Calculated properties

Sc2InAlN4 [R3m] | PET-OMAD-S (machine-learned potential) | volume 10.8 A^3/atom
ScZr$_4$Cd [Cmmm, No. 65] | PBEsol (remark: without LO-TO splitting) | top zone-centre optical mode 197 cm⁻¹
LaMg2Zn2 [I4/mmm], on the lattice of SrMg2Zn2 | r²SCAN | ρλ along the c-axis 14.67 10⁻¹⁶ Ω m²
SiC [I2$_1$2$_1$2$_1$, No. 24], at p = 15 GPa | r²SCAN (remark: without LO-TO splitting) | top zone-centre optical mode 923 cm⁻¹ [expt.: SiC (3-layer polytype, F-43m) at ambient pressure: highest zone-centre phonon 795 cm⁻¹ (Raman)]